Simulation summary

We ran SevenNet-0 (machine-learned potential) on the point defect Al_Sb⁰ in Al6P2As3Sb (Pm) (72-atom supercell, referenced to the pure elements) and found that its E_form is 1.50 eV. We ran r2SCAN+rVV10 on La2CoCuO6 (R-3) (remark: doubtful) and found that its magnetic moment is 0.20 μB/atom. When the PoGa2Se4(1 0 0) surface (I4/m) (d_slab = 7.5 Å) is calculated with r2SCAN, the E_surf is 0.24 J m⁻². Experimentally, Ba2CuGe2O7 (P-421m) has a = 8.466, c = 5.445 Å (tetragonal, non-centrosymmetric, X-ray diffraction). When Ba2CuGe2O7 (P-421m) is calculated with r2SCAN, the lattice parameter a is 8.514 Å and the cell parameter along the c axis is 5.419 Å. We ran vdW-DF-cx on the RbMnVBr6(11-20) surface (P312) (d_slab = 6.7 Å) and found that its electron affinity is 5.17 eV. When K2InTiCl6 (R-3) is calculated with PBEsol, the calculated Eg is 0.00 eV. We ran PET-OMat-S (machine-learned potential) on the (101) surface of Mg5La4Y (P4/mmm) (11.4 Å film) and found that its E_surf is 0.77 J m⁻². We ran HSE06 on the point defect Nb_Ni in nickel (1 of 27 replaced) (remark: doubtful: the cells may be in different spin or electronic states, so their differences needn't come from the stated change) and found that its density of states within about 0.4 eV of the Fermi energy is 0.338 states/eV per atom, its spin polarisation in the vicinity of the Fermi level is -24.77 %, its total spin magnetic moment of the cell is 19.72 μB and its maximum spin magnetic moment on a single atom is 1.000 μB. When the WCr(0 0 1) surface (Imma) (d_slab = 4.3 Å) is calculated with LDA, the density of states within about 0.2 eV of the Fermi energy is 1.194 states/eV per atom. We ran GAM on V8Pt (I4/mmm) and found that its density of states within about 0.2 eV of the Fermi energy is 1.101 states/eV per atom. When the point defect O_Br in hexagonal lanthanum tribromide (doped with 8.33% oxygen) is calculated with DD-RSH-CAM, the total spin magnetic moment of the cell is 1 μB and the maximum spin magnetic moment on a single atom is 0.613 μB. When the point defect B_i⁰ in CoGa5 (I4/mcm) (24 atoms/cell) is calculated with HSEsol, the density of states within about 0.4 eV of the Fermi energy is 0.175 states/eV per atom. We ran PBEsol on the Ti2Pt3(0 0 1) surface (Cmcm) (d_slab = 6.9 Å) and found that its electron work function is 4.50 eV. We ran PBEsol on a (10-10)-oriented film of La6AlSb2 (film thickness ~7 Å, plane indexed on the ordered lattice, Nd replacing the outermost La atoms) and found that its density of states within about 0.2 eV of the Fermi energy is 2.221 states/eV per atom, its spin polarisation in the vicinity of the Fermi level is 58.04 % and its maximum spin magnetic moment on a single atom is 3.691 μB. We ran vdW-DF2 on the (100) surface of Np2Ni2In (P4/mbm) (3.5 Å film) (remark: not the ground state) and found that its magnetic moment is 1.66 μB/atom. We ran PBEsol on YFe2Ge2 (I4/mmm) and found that its density of states within about 0.4 eV of the Fermi energy is 0.939 states/eV per atom, its spin polarisation in the vicinity of the Fermi level is -40.11 % and its maximum spin magnetic moment on a single atom is 0.641 μB. When Pt2Co3Rh5Ni6 (Fmm2) is calculated with PBEsol, the density of states within about 0.4 eV of the Fermi energy is 1.482 states/eV per atom, the spin polarisation in the vicinity of the Fermi level is -20.25 %, the maximum spin magnetic moment on a single atom is 1.906 μB and the PtCo4Ni3–PtRh4Ni3 mixing energy (Pmm2 endmembers as reference) is 15.72 meV/atom. We ran r2SCAN on Pd2CoNi3Sn8 (P1) and found that its ρ is 8.882 g/cm3, its average nearest-neighbour interatomic distance is 2.651 Å, its lattice parameter a is 6.578 Å, its lattice constant b is 6.664 Å, its cell parameter along the c axis is 6.666 Å and its average nearest-neighbor distance around Ni (CN = 10) is 2.690 Å. We ran r2SCAN+rVV10 on Sn11Si (C2) (remark: doubtful: it includes the strain energy of another functional's geometry) and found that its heat of formation is 0.11 eV per atom. We ran PBEsol+D3(BJ) on ordered Cd0.5Zn0.5Te0.25S0.75 (Cm) and found that its directionally averaged hole effective mass (harmonic mean) is 0.344 m0. When the point defect Rh_Cu in T′-lanthanum copper oxide (I4/mmm) (1 of 5 replaced) is calculated with r2SCAN (remark: doubtful: the run may have ended in a false, metastable or unconverged electronic or spin state), the substitutional energy is 0.51 eV. When the La2PtSe(11-20) surface (P6_3/mmc) (d_slab = 6.2 Å) is calculated with PET-OMAD-S (machine-learned potential), the E_surf is 0.82 J m⁻². We ran r2SCAN+SOC on the point defect In_Nb in rock-salt niobium(IV) carbide (Fm-3m) (1 of 16 replaced) and found that its substitutional energy is 5.20 eV. When Zr4C2O (C2/m) is calculated with r2SCAN, the lattice parameter a is 12.26 Å, the lattice constant b is 3.279 Å, the cell parameter along the c axis is 5.683 Å, the ρ is 6.609 g/cm3, the average nearest-neighbour interatomic distance is 2.278 Å and the angle β between the conventional lattice vectors a and c is 117.1 deg. We ran SevenNet-l3i5 (machine-learned potential) on Ga3AlIn2Sb3As3 (P1) and found that its shear modulus (VRH average) is 20.82 GPa, its VRH Young's modulus is 54.53 GPa, its highest phonon frequency at q = 0 for the cell used in the calculation is 303.8 1/cm, its GaInSbAs–GaAlSbAs mixing energy (Pmm2 endmembers as reference) is -1.058 meV/atom, its polycrystalline Poisson's ratio ν (Hill average) is 0.309 and its empirical Vickers hardness estimate is 3.144 GPa. We ran r2SCAN+rVV10 on the (100) surface of SrO2 (Immm) (10.5 Å film) and found that its valence band maximum below the vacuum level is 3.38 eV. When the point defect Mn_N⁰ in CrMn2InN (Cmmm) (30 atoms/cell) is calculated with PBEsol (remark: doubtful), the mean outward displacement of first-shell atoms from the defect site is 0.189 Å and the maximum host-atom displacement is 0.357 Å. When LaScC (Pmmn) is calculated with PBEsol, the bulk modulus K is 44 GPa. We ran PBEsol on the VTlF2(11-20) surface (R-3m) (d_slab = 9.8 Å) and found that its density of states within about 0.2 eV of the Fermi energy is 0.426 states/eV per atom, its spin polarisation in the vicinity of the Fermi level is 59.95 % and its maximum spin magnetic moment on a single atom is 2.333 μB. We ran r2SCAN on the point defect Co_Nb (4-fold site) in tetragonal Nb4N3 (doped with 12.5% cobalt) and found that its lattice parameter a is 4.363 Å, its cell parameter along the c axis is 8.538 Å, its mean dopant–neighbour distance over the 4 closest atoms is 2.118 Å and its ΔV_atom/V_atom is -2.394 %. When CrGaSe3 (Cmc2_1) is calculated with vdW-DF2, the effective mass of electrons is 0.79 m0. When the point defect Zn_i⁰ in SrZn3Ga (I4mm) (25 atoms/cell) is calculated with r2SCAN (remark: doubtful: the result may have an error that comes from the set-up or the analysis), the maximum host-atom displacement is 2.154 Å.